Calculated properties

| crystal | space group | system | observed | method | result |
|---|---|---|---|---|---|
| GaAl₂NP₂ | P3m1, No. 156 | at 3 GPa | - | GGA-PBE | cell length a 3.641 Å; unit-cell parameter c 8.945 Å; ρ 3.228 g/cm³; mean nearest-neighbor separation 2.135 Å; min. Ga–1NN distance 2.175 Å; longest Ga bond length in the first coordination shell 2.337 Å |
| Sn₂Si₃CGe₄ | Imm2, No. 44 | +1% biaxial strain in the (001) plane | - | r²SCAN | cell length a 3.918 Å; b-axis lattice constant 3.977 Å; unit-cell parameter c 27.77 Å; ρ 4.790 g/cm³; mean nearest-neighbor separation 2.371 Å; min. C–1NN distance 2.142 Å |
| open-framework Si (Si24) | - | +1.5% biaxial strain in the (100) plane | Si (Cmcm): a = 3.815, b = 10.684, c = 12.628 Å (single crystal, 100 K, single-crystal X-ray diffraction, on the paper's own axes); unstrained Si (Si24, Cmcm): density = 2.163 g/cm³ | GGA-PBEsol | cell length a 3.799 Å; b-axis lattice constant 10.85 Å; unit-cell parameter c 12.85 Å; ρ 2.113 g/cm³; mean nearest-neighbor separation 2.360 Å; min. Si–1NN distance 2.358 Å |
| ordered GaSe₀.₂₅S₀.₇₅ | P3m1, No. 156 | - | - | PBE+D3(BJ) | cell length a 3.633 Å; unit-cell parameter c 15.54 Å; ρ 4.245 g/cm³; mean nearest-neighbor separation 2.375 Å; min. S–1NN distance 2.353 Å; longest S bond length in the first coordination shell 2.355 Å |